DFT results

When CoNiAl₂ intermetallic in #123 (under an applied pressure of 1.5 GPa) is calculated with PET-OMAD-S (machine-learned potential), the lowest optical phonon at the zone centre (negative if imaginary) is 184.4 cm⁻¹.
When MoTiS4 in P-3m1 (+3% biaxial strain in the (0001) plane) is calculated with GFN1-xTB (tight binding) (remark: doubtful: it relaxed to a cell whose proportions differ from the given one's by over 8%), the volume is 18.4 Å³ per atom.
When La₂ZrTiO₇ (lanthanum zirconium titanium oxide) in #36 is calculated with DFT-LDA (remark: doubtful), the hole mass (harmonic mean over directions) is 3.925 m_e.
We ran PET-OMat-S (machine-learned potential) on ScN (scandium nitride) in #225 (cell parameters taken from TbN) and found that its shear modulus (Hill average) is 42.35 GPa, its Young's modulus (Hill average) is 102.3 GPa, its elastic constant C11 is 61.96 GPa, its elastic constant C12 is 56.39 GPa, its elastic constant C44 is 128.1 GPa and its Poisson's ratio (Hill average) is 0.207.
We ran r2SCAN+D3(BJ) on Mo₂S₃Te in #156 ((0001)-plane biaxial strain: -4.5%) and found that its mean electron effective mass is 0.50 electron masses.
When W₃Ge₂Si₄ in #139 ((001)-plane biaxial strain: +1.5%) is calculated with DFT (PBEsol), the volume is 14.2 Å³ per atom.
When WMoIrAg intermetallic in #25 (uniaxial strain ε = +1.6% along [100]) is calculated with PET-OMat-S (machine-learned potential), the volume is 15.7 Å³ per atom.
We ran DFT (PBE) on CsCl-type CoSi in Pm-3m (+3.6% biaxial strain in the (111) plane, other dimensions held) (remark: without LO-TO splitting) and found that its highest zone-center phonon frequency is 265 cm⁻¹. In experiments on unstrained CoSi (B20 cubic, P213), the highest zone-centre phonon is 423.4 cm⁻¹ (single crystal, 40 K, inelastic neutron scattering).
We ran DFT (PBE) on Y₂LuScO₆ (yttrium lutetium scandium oxide) in #146 (R3 atomic arrangement with 50% mixed pairs) and found that its volume is 13.7 Å³ per atom.
We ran r2SCAN meta-GGA on SnSi₄C₅ in #160 (uniaxial strain ε = +3% along [112̄0]) and found that its calculated band gap is 1.09 eV.
We ran DFT (PBEsol) on CsMgF₃ (cesium magnesium fluoride) in #221 and found that its calculated smallest direct gap is 6.881 eV.
When W₃MoS₈ (tungsten molybdenum sulfide) in #44 is calculated with GFN1-xTB (tight binding), the hole mass (harmonic mean over directions) is 0.753 m_e.
We ran DFT (PBEsol) on WNb₂VO₈ (tungsten niobium vanadium oxide) in #6 and found that its volume is 11.0 Å³ per atom.
When CsAlO₂ (cesium aluminum oxide) in #227 is calculated with DFT (PBEsol), the Poisson's ratio (Hill average) is 0.293, the longitudinal speed of sound in a polycrystal is 5.821 km/s, the transverse speed of sound in a polycrystal is 3.148 km/s and the elastic Debye temperature is 408.9 K.
When B3 ZnO (uniaxial strain ε = +0.8% along [111]) is calculated with GW (G₀W₀@PBE), the calculated smallest direct gap is 1.650 eV. Experiment gives unstrained ZnO (zinc blende, F-43m) a band gap of 3.27 eV.
We ran DFT (PBEsol) on Ga₇AlSb₈ (gallium aluminum antimonide) in #115 and found that its volume is 28.6 Å³ per atom.
When a 2D slab of GaInSSe (uniaxial strain εxx = +1%, x ∥ shortest lattice vector) is calculated with PBEsol+D3(BJ) (remark: doubtful), the electron affinity is 4.33 eV.
We ran r2SCAN meta-GGA on Fe₃Ge (iron germanide) in #221 and found that its density of states within about 0.2 eV of the Fermi level is 0.465 states/eV per atom, its mean Fermi velocity is 4.825 10⁵ m/s, its spin polarisation near the Fermi level is 4.38 % and its largest spin moment on one atom is 2.605 μB. Experimentally, Fe3Ge (Pm-3m) has an ordered moment of 2.2 μB (for Fe, by magnetisation measurements).
We ran DFT-LDA on SbSI in #62 and found that its mean electron effective mass is 0.31 electron masses.
We ran DFT (PBEsol) on Pb2SnSSe2 in Immm (-1.5% uniaxial strain along [100]) and found that its longest distance from Se to its first shell of neighbours is 3.059 Å and its mean transverse strain is 0.491 %.
When antifluorite K2Se in Fm-3m is calculated with WC, the calculated smallest direct gap is 2.501 eV.
When Sc₃BSn in #221 (uniaxial strain ε = -2% along [111]) is calculated with PET-OMat-S (machine-learned potential) (remark: without LO-TO splitting), the highest zone-center phonon frequency is 504 cm⁻¹.
When RuCuGa6 in P-6m2 is calculated with PET-OMat-S (machine-learned potential), the volume is 16.4 Å³ per atom.
We ran r2SCAN+D3(BJ) on demicheleite-(I) (BiSI) in #62 and found that its longest distance from S to its first shell of neighbours is 2.751 Å.